Simulation summary

crystal, space group, case, theory, remark, maximum zone-center phonon frequency (no LO-TO splitting) [cm⁻¹], measured
ordered CsCl₀.₅Br₀.₅, P4/mmm, +1.2% biaxial strain in the (001) plane, DFT (PBEsol), without LO-TO splitting, 119, -
CsCl-type LiAg, Pm3̄m, -, PET-OMat-S (machine-learned potential), without LO-TO splitting, 307, -
wurtzite HgTe, -, "+2.4% biaxial strain in the (11-20) plane, other dimensions held", SevenNet-l3i5 (machine-learned potential), without LO-TO splitting, 119, "HgTe (zinc blende, F-43m): highest zone-centre phonon 116 cm⁻¹ (film, 1.5 K, resonant Raman scattering)"
ordered Si₀.₇₅Sn₀.₂₅, P4̄m2, -0.8% biaxial strain in the (001) plane, DFT (r2SCAN), without LO-TO splitting, 465, -
hexagonal NbB₂, -, -2% uniaxial strain along [0001], DFT (r2SCAN), without LO-TO splitting, 780, -
GaAlO₃, -, ultrathin sheet, PET-OMat-S (machine-learned potential), without LO-TO splitting, 784, -
GeSi₂N₄, R3m, -, DFT (PBE), without LO-TO splitting, 910, -
ordered CuS₀.₅Se₀.₂₅Te₀.₂₅, P3m1, -, PET-MAD-S 1.6 (machine-learned potential), without LO-TO splitting, 334, -